Within HSE06, KTlTe2 (space group I4/mcm) is found to have a calculated minimum direct band gap of 0.96 eV.
triclinic Na2CaZrO4 (space group P1) was studied in PBE0, where its calculated minimum direct band gap equals 6.09 eV and its density equals 3.89 g cm⁻³.
rhombohedral RbSbF6 (space group R-3) was studied in HSE06, where its calculated minimum direct band gap equals 7.77 eV.
Within HSE06, BaPbBr2F2 (space group P4mm) is found to have a calculated minimum direct band gap of 4.44 eV.
stannite-type Cu2HgGeS4 was studied in HSE06, where its calculated minimum direct band gap equals 1.09 eV. As measured, Cu2HgGeS4 (high-temperature orthorhombic, Pmn21) has a band gap of 1.6 eV.
Within r2SCAN+rVV10, orthorhombic PbHfSe3 (space group Pnma) is found to have a calculated minimum direct band gap of 1.17 eV.
cubic perovskite LiBaF3 was studied in HSE06, where its calculated minimum direct band gap equals 8.73 eV, its density equals 5.24 g cm⁻³ and its energy relative to competing phases equals 18 meV per atom. In the lab, LiBaF3 (Pm-3m) shows an optical gap of 10.08 eV (single crystal, VUV absorption edge) and a density of 5.24 g/cm³ (single crystal).
rhombohedral Zn3InGaS5 (space group R3m) was studied in HSE06, where its calculated minimum direct band gap equals 2.19 eV.
Within r2SCAN, monoclinic KLiBeO2 (space group C2/c) is found to have a calculated minimum direct band gap of 6.19 eV.
Within HSE06, hexagonal Cs2SrP6 (space group P6/m) is found to have a calculated minimum direct band gap of 1.23 eV.
Within HSE06, orthorhombic SnI2 (space group Pnma) is found to have a calculated minimum direct band gap of 2.28 eV. Experimentally, SnI2 (layered 2H-PbI2 type (1T) monolayer, P-3m1) has a band gap of 2.9 eV (monolayer, film, scanning tunnelling spectroscopy).
Within HSE06, orthorhombic Cs2LiCl3 (space group Cmcm) is found to have a calculated minimum direct band gap of 6.63 eV.
Within PBEsol, Rb2TlSn3F9 (space group P31m) is found to have a calculated minimum direct band gap of 3.21 eV and a calculated E_gap with SO coupling of 2.85 eV.
tetragonal BaZnPo2 (space group I4/mcm) was studied in r2SCAN+rVV10, where its calculated minimum direct band gap equals 1.05 eV.
Within r2SCAN, NaNbN2 (space group Cm) (no spin) is found to have a calculated minimum direct band gap of 1.92 eV.
Within HSE06, grumiplucite (Bi2HgS4) (space group C2/m) is found to have a calculated minimum direct band gap of 1.90 eV. In the lab, Bi2HgS4 (C2/m) shows a band gap of 1.41 eV (powder, diffuse reflectance).
Within HSE06, tetragonal Sr4Bi2O (space group I4mm) is found to have a calculated minimum direct band gap of 1.60 eV.
trigonal HgAs2O6 (space group P-31m) was studied in HSE06, where its calculated minimum direct band gap equals 3.52 eV.
monoclinic BiTaBr2F6 (space group C2) was studied in HSE06, where its calculated minimum direct band gap equals 4.19 eV.
Rb2BiH (space group Pnma) was studied in r2SCAN, where its calculated minimum direct band gap equals 1.02 eV.
Within PBEsol, tetragonal AgZnPO4 (space group I-4) is found to have a calculated minimum direct band gap of 2.29 eV.
Within HSE06, triclinic K3RhH4F10 (space group P1) is found to have a calculated minimum direct band gap of 4.68 eV.
Within HSE06, tetragonal HgI2 (space group I-42d) is found to have a calculated minimum direct band gap of 2.35 eV. In the lab, HgI2 (P42/nmc) shows a band gap of 2.13 eV.
orthorhombic TeO2 (space group Pnma) was studied in HSE06, where its calculated minimum direct band gap equals 4.43 eV. Experimentally, TeO2 (alpha-TeO2 (paratellurite), P41212) has a smallest direct gap of 3.79 eV (powder, diffuse reflectance spectroscopy).
monoclinic Tl4Sn2SiO3(PO4)2 (space group P21) was studied in HSE06, where its calculated minimum direct band gap equals 3.21 eV.
Within HSE06, LiCuTa2O6 (space group R3) is found to have a calculated minimum direct band gap of 2.74 eV, a density of 8.11 g cm⁻³ and an energy relative to competing phases of 41 meV per atom.
Within HSE06, monoclinic Cd4AsSe2Cl (space group Pm) is found to have a calculated minimum direct band gap of 0.69 eV.
hexagonal NaCdP (space group P63mc) was studied in r2SCAN+rVV10, where its calculated minimum direct band gap equals 0.58 eV.
Within HSE06, NbFeSb (space group F-43m) is found to have a calculated minimum direct band gap of 2.12 eV.
Within r2SCAN, Zn2Al2O5 (space group P21) is found to have a calculated minimum direct band gap of 3.54 eV.
Within HSE06, monoclinic PbLaO2Cl (space group P21/m) is found to have a calculated minimum direct band gap of 4.41 eV.
wurtzite MgSe was studied in HSE06, where its calculated minimum direct band gap equals 3.68 eV. As measured, MgSe (zinc blende, F-43m) has a band gap of 4.05 eV (300 K).